Calculated properties

| Formula | Symmetry | Case | measured | Method | Remark | Volume per atom [Å^3/atom] |
|---|---|---|---|---|---|---|
| Hf2Sn3S4Se6 | P3m1 | +0.75% biaxial strain parallel to (0001) | - | PET-OMat-S+D3(BJ) (machine-learned potential) | - | 24 |
| CdHg2S3 | Cc | - | - | PBEsol | - | 25 |
| Ba2PdS (barium palladium sulfide) | Fd-3m | - | - | HSE06 | - | 34 |
| ordered Cs1.5Li0.5PdH2 | Amm2 | - | - | r2SCAN | - | 24 |
| Mn2Fe4CoNi5 | Pmm2 | -0.5% uniaxial strain along [010] | - | MEAM (force field) | - | 12 |
| TaNi intermetallic | Pmma | - | - | PBEsol | - | 14 |
| CrMnAs2 (chromium manganese arsenide) | Pmn2_1 | - | - | HSE06 | doubtful: it relaxed to a cell whose proportions differ from the given one's by over 8% | 18 |
| ordered CGe0.25Si1.75 | P3m1 | - | - | PBEsol | - | 14 |
| beta-O | - | at 1.5 gigapascals | - | r²SCAN+D3(BJ) | doubtful: the pseudopotential, basis or grid may have caused an error | 15 |
| Mn2Fe3Pt3 intermetallic | R-3m | - | - | PBEsol | not the ground state | 13 |
| C8H6O4 | P-1 | - | volume = 9.85 Å³/atom (298 K, diffraction) | HSE06+D3(BJ) | - | 10 |
| Ca2Pt2Zn intermetallic | Immm | - | - | r2SCAN | - | 21 |
| ReMo2PtSe8 (rhenium molybdenum platinum selenide) | P2/m | - | - | GFN1-xTB (tight binding) | doubtful: it relaxed to a cell whose proportions differ from the given one's by over 8% | 19 |
| Zr2TaGe6 (zirconium tantalum germanide) | C222 | - | - | HSE06 | - | 17 |
| ordered BaCa2Si1.5Ge0.5O7 | Pm | - | - | r2SCAN | - | 16 |
| Li2HfF6 (lithium hafnium fluoride) | P-31m | at 3 gigapascals | Li2HfF6 (P-31m) at ambient pressure: volume = 11.06 Å³/atom (293 K, diffraction) | HSE06 | - | 11 |
| Ir3Si2 (iridium silicide) | P-3m1 | - | - | LDA | - | 14 |
| BaLaBS4 | C2/m | - | - | PBEsol | - | 23 |
| La5Ag4Al intermetallic | P4/mmm | - | - | PBEsol | - | 26 |
| ZrSn2S4Se2 | Cm | +0.8% uniaxial strain parallel to [010] | - | r²SCAN+D3(BJ) | - | 24 |
| Mg2Hf2Zr intermetallic | I4/mmm | - | - | PET-OMat-S (machine-learned potential) | - | 23 |
| W2Mo2Ni intermetallic | P1 | +0.75% biaxial strain parallel to (001) | - | EAM (force field) | - | 15 |
| antiperovskite Ca3SnO | - | - | volume = 22.59 Å³/atom (diffraction) | r2SCAN | - | 22 |
| Sc2TiN3 (scandium titanium nitride) | Cmmm | - | - | r2SCAN | - | 11 |